Calculated properties

MgCdGe2O6 (space group R3) / PBEsol / hole eff. mass (directional harmonic avg.) 2.132 m_e
TiVSi4 (space group P21/m), Zn_Si (site 3 of 4), 12.5% Zn doping / LDA / DOS near E_F (about ±0.4 eV) 0.350 states/eV per atom
NaC (space group I41/acd), (110) surface, 9.6 Å film / PBE+D4 / CBM depth below vacuum 1.51 eV
YIn2N3 (space group Immm), (010) surface, 9.6 Å slab / PBEsol / surface energy 0.92 J m⁻²
TaNb3N4 (space group P-6m2), vanadium-for-niobium substitution (site 2 of 2), site fraction 1/12 / PBE / unit cell dimension a 2.947 Å / lattice parameter c 11.49 Å / average distance from the dopant site to its 6 nearest neighbors 2.193 Å / per-atom volume change ΔV/V_0 -1.159 %
ScLa2FeO6 (space group R-3) / r²SCAN (remark: not the ground state) / V/N 12.7 Å³ per atom
tantalum nitride (space group P63/mmc), V_N⁰, 36-atom supercell, N-rich conditions / r²SCAN / formation enthalpy 3.20 eV
Ti2GaAl (space group Pmmm), (110) surface, 9.3 Å slab / RPBE / DOS near E_F (about ±0.2 eV) 1.122 states/eV per atom
Si3C (space group R3m), Al_Si (next to 3 C), site fraction 1/21 / GFN1-xTB (tight binding) / DOS near E_F (about ±0.4 eV) 0.168 states/eV per atom
Al4P3As (space group Amm2), Al_As⁰, -1% biaxial strain in the (001) plane, 32-atom supercell / revPBE (remark: doubtful) / total spin moment per cell 0.458 Bohr magnetons / maximum site-projected spin moment 0.044 Bohr magnetons
CdHg4Se4Te (space group Imm2), (010) surface, 4.5 Å slab / PBE / average distance from each atom to its closest neighbor 2.637 Å / height difference between the highest and lowest nuclei in the film 3.120 Å / smallest interatomic separation 2.613 Å
AgCuAl (space group I4mm) / PBE / formation enthalpy -0.11 eV per atom
nickel monoboride (space group Cmcm), Cu_Ni, 12.5% Cu doping / r2SCAN+rVV10 / DOS near E_F (about ±0.4 eV) 0.314 states/eV per atom
Al3As2P (space group Cmc21) / PBE+D3 / V/N 22.6 Å³ per atom
TaSnS4 (space group P2/m), freestanding sheet, thickness of 2 layers / r²SCAN / work function φ 5.55 eV
CoNiSi2 (space group Pmn21), (010) surface, 5.2 Å slab / LDA / work function φ 5.02 eV
lithium indium oxide (space group I41/amd), (100) surface, 4.3 Å slab / PBE+rVV10L / CBM depth below vacuum 3.65 eV
cubic niobium carbide, (110) surface, 7.9 Å slab / SevenNet-l3i5 (machine-learned potential) / surface energy 2.54 J m⁻²; vs measured: NbC (Fm-3m): mean surface energy = 2.35 J/m²
SiGeN2O (space group P21) / SevenNet-0 (machine-learned potential) / formation enthalpy -1.14 eV per atom
TaNbC2 (space group C2/m) / PBEsol / V/N 11.0 Å³ per atom
Ge3Si3N8 (space group Pm), C_N (site 4 of 8), site fraction 1/16 / LDA / total spin moment per cell 1 Bohr magnetons / maximum site-projected spin moment 0.559 Bohr magnetons
tetragonal lanthanum oxychloride (space group P4/nmm) / PBEsol / formation enthalpy -3.26 eV per atom; vs measured: formation enthalpy = -993.7 kJ/mol (powder, 298 K)
beta-strontium disilicide, (110) surface, 14.0 Å slab / PBEsol+D3(BJ) (remark: doubtful: it includes the strain energy of another functional's geometry) / surface energy 1.13 J m⁻²
TaWSi4 (space group Cmmm), (010) surface, 4.0 Å slab / SevenNet-l3i5 (machine-learned potential) / surface energy 1.17 J m⁻²
zinc-blende aluminum phosphide (space group F-43m) / PBEsol / unit cell dimension a 5.471 Å; vs measured: a = 5.47 Å (300 K)
Cs3Rb3Cl3IBr2 (space group Cmm2) / PBEsol / calculated E_g^dir 4.195 eV
Ti2NbAl9 (space group P-1), V_Al⁰ (site 4 of 4), supercell size: 24 atoms, reference: pure elements / revPBE (remark: doubtful: it includes the strain energy of another functional's geometry) / formation enthalpy 2.25 eV
Ba2SnTiO6 (space group P4/mmm) / PBEsol / formation enthalpy -2.76 eV per atom
Ni6Cu2AgIn3 (space group P-6m2) / LDA (remark: doubtful: it includes the strain energy of another functional's geometry) / formation enthalpy 0.17 eV per atom
hafnium monosilicide, (001)-cut slab, approximately 8 Å thick, with Pt on the outermost Hf sites / PBE / DOS near E_F (about ±0.2 eV) 0.712 states/eV per atom
InGaSSe (space group R3m), freestanding sheet, thickness of 3 layers / optB86b-vdW / CBM depth below vacuum 4.91 eV
Pb3S2Se (space group Immm) / PBEsol (remark: without LO-TO splitting) / maximum zone-center phonon frequency (no LO-TO splitting) 203 cm^-1